Simulation summary

Within SCAN, ZrI3 (space group Pmmn) is found to have an a-axis length of 6.677 Å, a unit-cell edge length b of 13.015 Å and a length of lattice vector c of 7.523 Å. When it is measured, a = 6.679, b = 12.594, c = 7.292 Å (293 K, diffraction, on the paper's own axes).

Within revPBE, P-phase NaNbO3 (space group Pbcm, orthorhombic) is found to have an a-axis length of 5.638 Å, a unit-cell edge length b of 5.723 Å and a length of lattice vector c of 15.674 Å. As measured, it has a = 3.915 Å (perovskite, on the paper's own axes).

Within r2SCAN+D4, Yb-211 (BaYb2CuO5) is found to have an a-axis length of 11.998 Å, a unit-cell edge length b of 5.584 Å and a length of lattice vector c of 7.058 Å. In the lab, it shows a = 12.065, b = 5.615, c = 7.057 Å (diffraction, on the paper's own axes).

spinel Fe2GeO4 was studied in HSEsol (remark: in its own antiferromagnetic order), where its magnetization M equals 0.00 μB per atom.

Within r2SCAN0, jadarite NaLiHSiB3O8 is found to have a calculated band gap of 8.36 eV.

Within HSE06, LiCaAlF6 (LiCAF) is found to have a calculated band gap of 10.11 eV. As measured, it has an optical gap of 11.07 eV (VUV absorption edge at 112 nm).

Within B3LYP, IrS2 (space group Pnma) (on the r2SCAN structure) is found to have a calculated minimum direct band gap of 1.64 eV. Experimentally, it has an optical gap of 0.9 eV (300 K, direct).

Within r2SCAN+D3, rock salt MgS (space group Fm-3m, cubic) is found to have a high-frequency dielectric constant ε∞ of 4.91. When it is measured, the electronic permittivity is 5.11 (rock-salt).

Within HSE06, CdCl2-type CoCl2 (space group R-3m, rhombohedral) (at the r2SCAN+U+rVV10 geometry) is found to have a calculated band gap of 4.23 eV. In the lab, it shows an optical gap of 3.35 eV (single crystal, charge-transfer absorption edge).

Within r²SCAN, B2 TlCl is found to have a frequency of the q = 0 transverse optical mode of 45.9 cm⁻¹. Experiment gives TlCl (Pm-3m) a zone-centre TO phonon of 63.71 cm⁻¹.

Within GGA-PBE, orthorhombic CsGdZnTe3 (space group Cmcm, orthorhombic) is found to have a ΔEf of -1.13 eV atom⁻¹.

chalcopyrite ZnGeP2 was studied in r2SCAN0 (remark: the highest polar mode's), where its frequency of the q = 0 transverse optical mode equals 415 cm⁻¹.

Within GGA-PBE, tetragonal CsO2 (space group I4/mmm) is found to have a V/N of 24.5 A^3/atom. Measurements on it find a volume of 24.55 Å³/atom (diffraction).

Within GGA-PBEsol, α-Dy (remark: 4f moments left out) is found to have a magnetization M of 0.00 μB per atom. In the lab, Dy (P63/mmc) shows a saturation moment per atom of 10.3 μB.

L12 Ni3Al was studied in r²SCAN, where its C33 equals 273 GPa, its C44 equals 155 GPa and its C66 equals 155 GPa. In experiments on it, the C44 is 125.1 GPa (single crystal, 300 K).

chalcopyrite CdGeP2 (with r2SCAN cell and atomic positions) was studied in r2SCAN with spin-orbit coupling, by independent particles and with the shift to HSE06's gap, where absorption reaches 1 per μm, where its calculated Eg^opt equals 1.83 eV. Experiment gives CdGeP2 (I-42d) a band gap of 1.72 eV (chalcopyrite, 298 K, direct).